Computed values

Crystal & Space group & Case & expt. & Method & Remark & Result \\
\hline
monoclinic Na$_2$PS$_3$ & #12 & (110) surface, d$_{slab}$ = 11.1 Å & - & HSE06@PBE & - & ionization energy 5.71 eV \\
tetragonal Pb$_2$SnSe$_3$ & #139 & (100) surface, d$_{slab}$ = 8.6 Å & - & DFT (LDA) & - & ionization energy 4.84 eV \\
zinc-blende CuCl & F-43m & - & volume = 19.90 Å³/atom (diffraction) & PET-MAD-S 1.6+D3(BJ) (machine-learned potential) & - & mean atomic volume 18.8 A^3/atom \\
δ-Ni$_3$Sb & - & (100) surface, d$_{slab}$ = 6.4 Å & - & vdW-DF2 & doubtful & average DOS within approximately ±0.2 eV of the Fermi level 0.944 states/eV per atom \\
cubic Li$_2$IrGa & #216 & Hg substituting for Ga, sublattice concentration 1/8 & - & DFT-PBEsol & - & average DOS within approximately ±0.4 eV of the Fermi level 0.288 states/eV per atom \\
monoclinic Ga$_5$AlN$_6$ & #8 & neutral Ga vacancy (site 4 of 5), cell size N$_{atoms}$ = 36 & - & PBE+D3(BJ) & - & total magnetic moment per cell 3 Bohr magnetons; largest on-site spin moment 0.579 Bohr magnetons \\
rhombohedral ScSbSe$_2$Te & #160 & nanosheet, 1-layer slab & - & DFT (LDA) & doubtful & ionization energy 4.74 eV \\
orthorhombic ordered In$_{0.25}$Ga$_{0.25}$Al$_{0.5}$P$_{0.75}$As$_{0.25}$ & Pmm2 & - & - & GFN1-xTB (tight binding) & - & bulk modulus K 69 GPa \\
trigonal ScCu$_2$InO$_4$ & #164 & ε$_{biaxial}$ = -1%, strain plane (0001) & - & DFT-PBEsol & - & theoretical largest eigenvalue gap in the neighborhood of the Fermi level 0.735 eV; theoretical highest occupied to lowest unoccupied eigenvalue gap 0.735 eV \\
cubic BeFeCo$_2$ & #225 & - & - & MACE-MPA-0 (machine-learned potential) & - & G$_{VRH}$ 93.72 GPa; VRH Young's modulus 242.6 GPa; Γ-point frequency of the computational cell's topmost phonon branch 446.3 1/cm; VRH Poisson's ratio 0.294; polycrystalline longitudinal sound velocity 6.621 km s⁻¹; transverse acoustic velocity v$_T$ in polycrystalline form 3.576 km s⁻¹ \\
trigonal MgZn$_5$O$_6$ & #157 & - & - & DFT-PBEsol & doubtful & static k value 9.1 \\
orthorhombic Mg$_2$Cu$_2$SnSb & #31 & (100) surface, d$_{slab}$ = 6.5 Å & - & DFT-PBEsol & - & E$_{surf}$ 1.00 J m⁻² \\
beta-trigermanium tetranitride & #176 & (0001) surface, d$_{slab}$ = 4.6 Å & - & HSE06@PBE & - & electron affinity χ 5.37 eV \\
rhombohedral Hf$_8$C$_5$ & #166 & Zr substituting for Hf (3-fold site), sublattice concentration 1/16 & - & DFT-PBE & - & average DOS within approximately ±0.4 eV of the Fermi level 0.409 states/eV per atom \\
monoclinic Zr$_3$GeSi$_2$N$_8$ & #6 & - & - & DFT (LDA) & - & mean atomic volume 13.3 A^3/atom \\
orthorhombic ordered Zr$_{0.25}$Ti$_{0.75}$N & #65 & Bi substituting for Zr, sublattice concentration 1/4 & - & DFT-r2SCAN & doubtful: it includes the strain energy of another functional's geometry & ΔE$_{sub}$ 8.78 eV \\
Al2PAs & R3m & neutral Al-on-P antisite (site 2 of 2), 32-atom cell & - & DFT-HSE06 & - & theoretical highest occupied to lowest unoccupied eigenvalue gap 0.000 eV; largest on-site spin moment 0.203 Bohr magnetons \\
Al3InN4 & Pm-3m & - & - & revPBE & doubtful: it includes the strain energy of another functional's geometry & ΔE$_{mix}$ vs. Fm$\bar{3}$m AlN and Fm$\bar{3}$m InN 292.7 meV atom⁻¹ \\
rhombohedral Sb$_2$Se$_2$Te & #160 & - & - & SevenNet-0+D3(BJ) (machine-learned potential) & - & ΔE$_f$ -0.27 eV/atom \\
trigonal ScGe$_2$SbS$_5$ & #156 & nanosheet, 1-layer slab & - & DFT-HSE06 & doubtful & ionization energy 6.91 eV \\
tetragonal FeNi$_2$ & #139 & - & - & EAM (force field) & - & mean atomic volume 11.1 A^3/atom \\
YTaGa6 & I4mm & (100) surface, 10.0 Å film & - & DFT-PBE & - & E$_{surf}$ 1.01 J m⁻² \\
trigonal Hf$_5$TiN$_6$ & #164 & Ta substituting for Hf (site 2 of 3), sublattice concentration 1/20 & - & DFT-PBE & - & average DOS within approximately ±0.4 eV of the Fermi level 0.331 states/eV per atom \\
monoclinic RuVO$_4$ & #14 & (010) surface, d$_{slab}$ = 7.2 Å & - & DFT-PBEsol & - & average nearest-neighbour interatomic distance 1.839 Å; separation of the film's two opposite outermost atomic planes 6.443 Å; shortest interatomic contact 1.692 Å \\